Simulation summary

DFT (r2SCAN) predicts that Li5 Zn4 (P3̄m1, trigonal) has a magnetic moment of 0.0 μ_B/atom.
phonons alone in r²SCAN, at 300 K gives CaIrGeH (P4/nmm) an electron λ_mfp (300 K, r2SCAN) of 10.8 nm.
DD-r²SCANH with spin-orbit coupling predicts that LiAs2PO7 (P21) has a DD-r2SCANH minimum direct gap minus fundamental gap of 0.17 eV.
DFT (r2SCAN) gives Nb₂CAs MAX phase (P6₃/mmc, hexagonal) a spin polarization of the current (negative for minority spin) of 0.0 %, an ωp,min over all directions of 4.81 eV, a max. eigenvalue of the ωp tensor of 5.80 eV, a resistivity–mean free path product of 12.7 10⁻¹⁶ Ω m², a (ρλ)_min (best transport axis) of 10.7 10⁻¹⁶ Ω m² and a resistivity–mean free path product along the least favorable axis of 14.1 10⁻¹⁶ Ω m².
r²SCAN with independent particles and G0W0's gap gives As2 Ca1 O6 (P3̄1m, trigonal) an electronic contribution to the relative permittivity at the independent-particle level of 3.12, a νd of 70.6, a difference in optical absorption threshold between polarizations of 0.02 eV and an absorption coefficient at 230 nm of 0.00 per μm.
DFT (r2SCAN) gives ordered Mg₀.₂Zn₀.₈Ag (C222₁, orthorhombic) an imaginary part of the interband dielectric function averaged over 800–2500 nm of 67.7, a volume-normalized absorption cross-section of a small spherical particle in water, averaged over λ = 700–1350 nm of 2.7 μm² per μm³ and a volume-normalized absorption cross-section of a small spherical particle in water, averaged over λ = 400–700 nm of 10.1 μm² per μm³.
r²SCAN+rVV10 gives Na2 Pt1 S2 (Immm, orthorhombic) a magnetic moment of 0.0 μ_B/atom.
DFT (r2SCAN) predicts that P3 Pa2 Pt3 Sr1 (P6̄m2, hexagonal) has a V/N of 20 Å^3/atom.
r²SCAN, for the best-conducting or the mean polarisation predicts that Hg3 Li3 Na2 (P6₃/mcm, hexagonal) has an energy of the lowest-lying plasmon mode for the most conducting or the mean polarization of 7.10 eV.
hybrid DFT (HSE06) gives Br1 Cu1 Ge1 Se2 (Pmn2₁, orthorhombic) a calculated minimum direct band gap of 0.42 eV.
hybrid DFT (HSE06) predicts that Be3 F9 K1 Zn1 (P6̄c2, hexagonal) has a calculated Eg of 8.8 eV.
DFT (r2SCAN) predicts that Fe2 Mn2 N1 (P4/mmm, tetragonal) has an E_form of -0.2 eV atom⁻¹.
DFT (r2SCAN) gives ordered Ge₀.₅Si₂.₅P₂ (Imm2, orthorhombic) an E_form of -0.1 eV atom⁻¹.
DFT (r2SCAN) gives O3-NaTiS2 (R-3m) a V/N of 18 Å^3/atom. Experiment gives NaTiS2 (R-3m) a volume of 17.87 Å³/atom (diffraction).
r²SCAN+rVV10 predicts that Ba1 Mg1 Se4 Sn1 (I4̄, tetragonal) has a volumetric mass density of 4.57 g/cm3, an energy relative to the most stable decomposition products of 28 meV atom⁻¹ and an E_coh of 3.92 eV atom⁻¹.
DFT (r2SCAN) predicts that ordered Sr₀.₅Ca₀.₅Al₂Se₄ (P422, tetragonal) has an ε∞ (r2SCAN) of 5.14.
r²SCAN+U predicts that LiNi2CrO4 (Fmmm) has a magnetic moment of 0.0 μ_B/atom.
r²SCAN+rVV10 gives Ba1 H1 N1 Sr1 (R3̄m, rhombohedral) a volumetric mass density of 4.76 g/cm3, an energy relative to the most stable decomposition products of 3 meV atom⁻¹ and an E_coh of 3.60 eV atom⁻¹.
hybrid DFT (HSE06) predicts that Cl1 Cs1 F1 (I4/mmm, tetragonal) has a calculated minimum direct band gap of 5.00 eV and a volumetric mass density of 3.49 g/cm3.
DFT (r2SCAN) gives Y2Zn17 (R-3m) an ω_max(Γ) without LO-TO splitting of 259 cm⁻¹, a lowest optical phonon frequency of 68 cm⁻¹ and an in-phase vibration frequency of Y and its periodic replicas of 139 cm⁻¹.
DFT (r2SCAN) predicts that Mg4 Pd3 Rh1 (Im3̄m, cubic) has a magnetic moment of 0.0 μ_B/atom.
DFT (r2SCAN) predicts that Cu2 Na1 Nb1 S4 (P4̄2m, tetragonal) has an ε∞ of 4.81.
scattering in proportion to the density of states in r²SCAN with spin-orbit coupling gives CsK2Sb (Fm-3m) (temperature: 600, doping: 21) a thermoelectric power for 10²¹ electrons/cm³ at 600 K assuming a relaxation time inversely proportional to the density of states of -26 uV/K and a Seebeck coefficient at 600 K and a hole concentration of 10²¹ cm⁻³ with a scattering rate proportional to the density of states of 114 uV/K.
r²SCAN+rVV10 gives F6 K2 Ni1 (Fm3̄m, cubic) an E_form of -2.5 eV atom⁻¹. In the lab, it shows a formation enthalpy of -1963 kJ/mol (at 298 K, by solution calorimetry).
DFT (r2SCAN) gives TlTaI2Cl6 (P-1) an ε∞ of 4.35.
DFT (r2SCAN) gives LiVMoO6 (R3) an E_form of -2.3 eV atom⁻¹.
r²SCAN+rVV10 predicts that S4 W2 Xe1 (P6̄m2, hexagonal) has a volumetric mass density of 5.90 g/cm3, an energy relative to the most stable decomposition products of 44 meV atom⁻¹ and an E_coh of 4.92 eV atom⁻¹.
DFT (r2SCAN) gives Hf2 Mo3 Zn1 (R3̄m, rhombohedral) a V/N of 17 Å^3/atom.
r²SCAN+rVV10, averaged at 300 K gives Ag2 K1 S4 Sb1 (I4̄2m, tetragonal) an average effective mass of holes of 0.59 m0.
r²SCAN with independent particles and HSE06's gap, where absorption reaches 1 per μm gives Ag1 Ca1 S3 Y1 (R3m, rhombohedral) (remark: by direct transitions alone, 0.81 eV above the indirect gap) a photon energy at which the absorption coefficient reaches 1 μm⁻¹ of 2.41 eV.
r²SCAN+rVV10 predicts that TaSiAs (P4/nmm) has a V/N of 16 Å^3/atom. As measured, TaSiAs (P4/nmm) has a volume of 16.03 Å³/atom (diffraction).
GW (G0W0@r²SCAN) predicts that rocksalt CsF (Fm3̄m, cubic) (start: r²SCAN) has a calculated Eg of 9.1 eV. Experimentally, it has a band gap of 9.8 eV (rock salt, mostly low-temperature values).